Simulation summary

Formula, Space group, Theory, Remark, Result, experimental value
Sc₃ZnGa₂, P-3m1, r2SCAN, "metallic, and in good metals electrons carry most of the heat", Pugh ratio (K/G) 1.82; longitudinal wave velocity 5.38 km s⁻¹; transverse elastic wave velocity v_t 3.03 km s⁻¹; average speed of sound 3.38 km s⁻¹; Debye temperature 380 K; minimum lattice thermal conductivity 0.91 W/(m·K), -
MgIn₂S₄ (magnesium indium sulfide), I-42m, r2SCAN+rVV10 shifted to the HSE06 gap, -, refractive index n (λ → ∞) 2.24; electronic contribution to the dielectric constant 5.03; n at 589 nm 2.36; optical birefringence (λ → ∞) 0.022; birefringence at a wavelength of 589 nm 0.021; ν_d 13, -
CuGaAl₆, P4/mmm, r2SCAN, -, elastic shear modulus 35.1 GPa; elastic modulus (E) 93.7 GPa; Poisson's ratio 0.33; calculated density 3.99 g/cm3; bulk modulus (K) 94.0 GPa; A^U 0.02, -
Cu₃MgCr₈Se₁₆, R3m, r2SCAN, -, logarithmic volume derivative of the magnetic moment 0.56; bulk modulus (K) 77.3 GPa, -
Y₆FeTe₂, P-62m, r2SCAN+rVV10, -, elastic constant C11 93.9 GPa; elastic constant C12 55.5 GPa; elastic constant C13 36.6 GPa; elastic constant C33 86.1 GPa; elastic constant C44 49.9 GPa, -
EuCu₂Sn₂, C2/m, r2SCAN, -, resistivity–mean free path product along the worst axis 18.8 ×10⁻¹⁶ Ω m², -
LiMnO4, Cmcm, r2SCAN, -, atomic volume 11.9 Å^3/atom, volume 12.27 Å³/atom (diffraction)
AgReO2F4, P-421m, r2SCAN+rVV10, -, average electron effective mass 16.00 m_0, -
LiAg₅F₈, C2, r2SCAN, -, heat of formation -1.49 eV atom⁻¹, -
SrCu₂Ge, P6₃/mmc, r2SCAN, -, atomic volume 20.3 Å^3/atom, -
MgCr₂V₂S₈, Imm2, r2SCAN, -, energy above the ground-state hull 45 meV per atom; cohesive energy of the solid 4.32 eV atom⁻¹; calculated density 3.31 g/cm3, -
Na₄OBr₂, I4/mmm, r2SCAN, -, ⟨q_Bader⟩(Na) 0.86 e; ⟨q_Bader⟩(O) -1.61 e; ⟨q_Bader⟩(Br) -0.90 e, -